First-principles data

r2SCAN predicts that Zr6PtAl2 in P-62m has a modulus of elasticity in shear of 56.7 GPa, an E of 146 GPa, a Poisson's ratio of 0.29, a ρ of 7.00 g/cm³, an incompressibility K of 114 GPa and a universal elastic anisotropy (AU) of 0.01. r2SCAN gives Zr4FeGa in P4/mcc a modulus of elasticity in shear of 37.1 GPa, an E of 100 GPa, a Poisson's ratio of 0.35, a ρ of 6.87 g/cm³, an incompressibility K of 110 GPa and a universal elastic anisotropy (AU) of 0.74. r2SCAN gives Y2NiRhB2N2 in P-4m2 a modulus of elasticity in shear of 105 GPa, an E of 267 GPa, a Poisson's ratio of 0.28, a ρ of 6.77 g/cm³, an incompressibility K of 198 GPa and a universal elastic anisotropy (AU) of 0.33. r2SCAN predicts that Sr2CuAl2 in Immm has a modulus of elasticity in shear of 23.3 GPa, an E of 57.6 GPa, a Poisson's ratio of 0.24, a ρ of 3.71 g/cm³, an incompressibility K of 35.5 GPa and a universal elastic anisotropy (AU) of 1.1. r2SCAN gives Y3Cu2Ga4 in C2/m a modulus of elasticity in shear of 56.4 GPa, an E of 138 GPa, a Poisson's ratio of 0.23, a ρ of 6.36 g/cm³, an incompressibility K of 81.0 GPa and a universal elastic anisotropy (AU) of 0.48. r2SCAN+rVV10 predicts that BaSr3Zr4Se12 in Pm has a modulus of elasticity in shear of 29.3 GPa, an E of 74.1 GPa, a Poisson's ratio of 0.26, a ρ of 5.44 g/cm³, an incompressibility K of 51.3 GPa and a universal elastic anisotropy (AU) of 0.67. r2SCAN gives Rh4PdIn5 in P4/mmm a modulus of elasticity in shear of 51.1 GPa, an E of 139 GPa, a Poisson's ratio of 0.36, a ρ of 10.9 g/cm³, an incompressibility K of 163 GPa and a universal elastic anisotropy (AU) of 2.2. r2SCAN gives La5Sn2Ge in Pbam a modulus of elasticity in shear of 24.6 GPa, an E of 63.1 GPa, a Poisson's ratio of 0.28, a ρ of 6.22 g/cm³, an incompressibility K of 47.8 GPa and a universal elastic anisotropy (AU) of 0.59. r2SCAN gives Ca2LaYS4 in P2/m a modulus of elasticity in shear of 46.6 GPa, an E of 116 GPa, a Poisson's ratio of 0.24, a ρ of 3.92 g/cm³, an incompressibility K of 74.5 GPa and a universal elastic anisotropy (AU) of 0.89. r2SCAN+rVV10 predicts that C26H40O2 in P-1 has a modulus of elasticity in shear of 5.9 GPa, an E of 15.5 GPa, a Poisson's ratio of 0.32, a ρ of 1.21 g/cm³, an incompressibility K of 10.8 GPa and a universal elastic anisotropy (AU) of 8.0. r2SCAN gives Fe7PtN2 in Fm-3m a modulus of elasticity in shear of 82.5 GPa, an E of 219 GPa, a Poisson's ratio of 0.33, a ρ of 9.14 g/cm³, an incompressibility K of 210 GPa and a universal elastic anisotropy (AU) of 0.09. r2SCAN+rVV10 gives antimonselite (Sb2Se3) a modulus of elasticity in shear of 9.8 GPa, an E of 25.3 GPa, a Poisson's ratio of 0.29, a ρ of 5.35 g/cm³, an incompressibility K of 16.8 GPa and a universal elastic anisotropy (AU) of 2.0. Measurements on it find a density of 5.81 g/cm³ (300 K) and a bulk modulus of 32.7 GPa (powder, pressure-volume equation of state). r2SCAN predicts that Au2CuIn in Pmmn has a modulus of elasticity in shear of 16.2 GPa, an E of 46.4 GPa, a Poisson's ratio of 0.44, a ρ of 14 g/cm³, an incompressibility K of 118 GPa and a universal elastic anisotropy (AU) of 3.2. r2SCAN+U+rVV10 predicts that KTiCl3 in P1 has a modulus of elasticity in shear of 8.6 GPa, an E of 22.0 GPa, a Poisson's ratio of 0.28, a ρ of 2.48 g/cm³, an incompressibility K of 16.5 GPa and a universal elastic anisotropy (AU) of 0.31. r2SCAN predicts that BaC2O4·H2O in C2/m has a modulus of elasticity in shear of 17.7 GPa, an E of 46.8 GPa, a Poisson's ratio of 0.33, a ρ of 3.45 g/cm³, an incompressibility K of 42.2 GPa and a universal elastic anisotropy (AU) of 2.8. r2SCAN predicts that LaCrGe3 in P63/mmc has a modulus of elasticity in shear of 56.3 GPa, an E of 136 GPa, a Poisson's ratio of 0.21, a ρ of 6.86 g/cm³, an incompressibility K of 75.0 GPa and a universal elastic anisotropy (AU) of 0.25. r2SCAN gives Y2Se2S in Cmcm a modulus of elasticity in shear of 34.6 GPa, an E of 89.9 GPa, a Poisson's ratio of 0.30, a ρ of 4.94 g/cm³, an incompressibility K of 74.2 GPa and a universal elastic anisotropy (AU) of 0.48. r2SCAN gives FeRh4ZnAl2 in P4/mmm a modulus of elasticity in shear of 110 GPa, an E of 282 GPa, a Poisson's ratio of 0.28, a ρ of 9.20 g/cm³, an incompressibility K of 213 GPa and a universal elastic anisotropy (AU) of 0.08. r2SCAN gives Y4Mg5Ag in C2/m a modulus of elasticity in shear of 25.2 GPa, an E of 64.0 GPa, a Poisson's ratio of 0.27, a ρ of 3.76 g/cm³, an incompressibility K of 46.3 GPa and a universal elastic anisotropy (AU) of 2.1. r2SCAN predicts that Tm5NiPb3 in P63/mcm has a modulus of elasticity in shear of 38.3 GPa, an E of 96.5 GPa, a Poisson's ratio of 0.26, a ρ of 11 g/cm³, an incompressibility K of 65.4 GPa and a universal elastic anisotropy (AU) of 0.11. r2SCAN predicts that ScZr2Co2 in P4/mbm has a modulus of elasticity in shear of 25.9 GPa, an E of 71.9 GPa, a Poisson's ratio of 0.39, a ρ of 6.46 g/cm³, an incompressibility K of 107 GPa and a universal elastic anisotropy (AU) of 1.9. r2SCAN predicts that Gd(OH)Se in P21/m has a modulus of elasticity in shear of 27.9 GPa, an E of 73.1 GPa, a Poisson's ratio of 0.31, a ρ of 6.05 g/cm³, an incompressibility K of 62.3 GPa and a universal elastic anisotropy (AU) of 1.3. r2SCAN+rVV10 predicts that BaSrGeSe4 in P21/m has a modulus of elasticity in shear of 14.9 GPa, an E of 39.1 GPa, a Poisson's ratio of 0.31, a ρ of 4.93 g/cm³, an incompressibility K of 34.0 GPa and a universal elastic anisotropy (AU) of 3.2. r2SCAN gives Zr2GeTe in R3m a modulus of elasticity in shear of 59.0 GPa, an E of 148 GPa, a Poisson's ratio of 0.26, a ρ of 7.01 g/cm³, an incompressibility K of 102 GPa and a universal elastic anisotropy (AU) of 0.91.